Computed values

CaAg2Sn (space group Fm-3m)
functional: PBEsol
electronic density of states near the Fermi level (within about 0.2 eV): 0.235 states/eV per atom
direction-averaged Drude plasma frequency: 5.049 eV
product of resistivity and electron mean free path, averaged over directions: 18.42 10⁻¹⁶ Ω m²

TaW5 (space group P-3m1)
functional: PBEsol
V/N: 16.0 Å³ per atom

diniobium carbide (space group P-3m1), ε_[0001] = -3.6%, uniaxial
functional: r2SCAN
V/N: 13.8 Å³ per atom

SnGeSi (space group P-3m1), (0001) plane strained biaxially by +3%
functional: r2SCAN
electronic density of states near the Fermi level (within about 0.2 eV): 0.042 states/eV per atom
elastic strain energy: 19.68 meV per atom
direction-averaged in-plane stress σip (positive for tension): 3.983 GPa

RbScO2 (space group P63/mmc)
functional: CAM-B3LYP
computed electronic band gap: 8.26 eV

Ta2FeCoNi4 (space group Cmmm)
functional: PBEsol+SOC
net magnetization: 0.28 Bohr magnetons per atom

Be3HgS3Se (space group P3m1)
functional: r2SCAN
conduction-band effective mass: 0.35 m₀

CdCo2P2 (space group I4/mmm)
functional: HSE06
bulk modulus B: 179 GPa

HfMoN2 (space group P-6)
functional: PET-OMAD-S (machine-learned potential)
heat of formation: -1.18 eV/atom

SrLaCo (space group Cmcm)
functional: HSE06
heat of formation: 0.26 eV/atom

MgZr3Ti2 (space group P4/mmm)
functional: PET-OMat-S (machine-learned potential)
remark: without LO-TO splitting
highest phonon wavenumber at q = 0 (without LO–TO splitting): 212 cm⁻¹

ZrNbVN3 (space group Cm)
functional: PET-OMAD-S (machine-learned potential)
V/N: 10.4 Å³ per atom

Pd2GaSi (space group P4/mmm)
functional: PBEsol
min. optical phonon freq. at Γ (imag. as negative): 70.56 cm⁻¹
ρab (phonon-limited, 300 K): 17.44 μΩ·cm
c-axis electron-phonon resistivity at room temperature: 19.77 μΩ·cm
electron-phonon coupling parameter: 0.617
average distance an electron travels between collisions at room temperature: 5.947 nm

BaAgGa3 (space group I4mm), (001) plane strained biaxially by +0.8%
functional: BLYP
electronic density of states near the Fermi level (within about 0.2 eV): 0.492 states/eV per atom
elastic strain energy: 0.374 meV per atom
direction-averaged in-plane stress σip (positive for tension): 0.364 GPa

NiPt5Fe2 (space group I4/mmm), -3.6% biaxial strain in the (001) plane, other dimensions held
functional: MACE-MPA-0 (machine-learned potential)
remark: without LO-TO splitting
highest phonon wavenumber at q = 0 (without LO–TO splitting): 268 cm⁻¹

HfCoNiSi3 (space group R3m), 8 GPa
functional: HSE06
computed electronic band gap: 0.00 eV

aluminum arsenate (space group P3121), (0001) plane strained biaxially by -0.75%
functional: HSE06
a-axis lattice constant: 5.071 Å
unit-cell parameter c: 11.37 Å
mass density: 3.265 g/cm³
average nearest-neighbor distance ⟨dNN⟩: 1.681 Å
min. Al–1NN distance: 1.745 Å
longest Al bond length in the first coordination shell: 1.750 Å
measured: unstrained AlAsO4 (low-quartz type, P3121): a = 5.028, c = 11.228 Å (single crystal, 300 K, single-crystal X-ray diffraction); unstrained AlAsO4 (trigonal, P3121): density 3.359 g/cm³

Mo6N (space group P-31m)
functional: r2SCAN-L
electronic density of states near the Fermi level (within about 0.2 eV): 0.894 states/eV per atom

Al3P2As (space group P-4m2)
functional: PET-OMat-S+D3(BJ) (machine-learned potential)
bulk modulus B: 83 GPa

V2GeO (space group R3m)
functional: PBEsol+DMFT
computed electronic band gap: 0.00 eV

C54 TiSi2 (space group Fddd), -2.4% biaxial strain in the (001) plane
functional: r2SCAN
V/N: 13.4 Å³ per atom
measured: unstrained TiSi2 (Fddd): volume 14.14 Å³/atom (diffraction)

La2CoRh2Ni (space group C2/m), -0.8% uniaxial strain along [010]
functional: r2SCAN+SOC
computed electronic band gap: 0.00 eV

palmierite-type barium orthovanadate, ε_[1-100] = +1.5%, uniaxial
functional: r2SCAN
remark: without LO-TO splitting
highest phonon wavenumber at q = 0 (without LO–TO splitting): 872 cm⁻¹

Au3NbTe4 (space group P-43m), (110) plane strained biaxially by -2%
functional: PBEsol
min. optical phonon freq. at Γ (imag. as negative): 35.61 cm⁻¹

MgBeH2F2 (space group C2)
functional: PBEsol
static εr: 3.8

tin ditelluride (space group P-3m1)
functional: LDA
electronic density of states near the Fermi level (within about 0.2 eV): 0.523 states/eV per atom
Fermi velocity averaged over the Fermi surface: 9.797 10⁵ m/s

Y2In2Se5S (space group Cm), ε_[001] = -1.5%, uniaxial
functional: r2SCAN+D3(BJ)-ATM
V/N: 28.1 Å³ per atom

Ta3NbW2 (space group P4/mmm)
functional: optB86b-vdW
electronic density of states near the Fermi level (within about 0.2 eV): 0.970 states/eV per atom

WGeSi (space group I4mm)
functional: HSE06
electronic density of states near the Fermi level (within about 0.2 eV): 0.060 states/eV per atom
Hill-averaged shear modulus GH: 192.2 GPa
polycrystalline Young's modulus (Hill): 446.2 GPa
Poisson's ratio (Voigt–Reuss–Hill average): 0.161
aggregate compressional wave velocity VP: 6.534 km/s
polycrystalline transverse sound velocity: 4.154 km/s

B5N3PAs (space group Imm2), shear strain of +1.5% between the [001] and [100] directions
functional: r2SCAN
min. optical phonon freq. at Γ (imag. as negative): 182.6 cm⁻¹

Pb4STe3 (space group C2/m), ε_[010] = +0.75%, uniaxial
functional: r2SCAN0
computed electronic band gap: 1.88 eV

wolframite-type indium vanadate
functional: r2SCANh
computed electronic band gap: 2.78 eV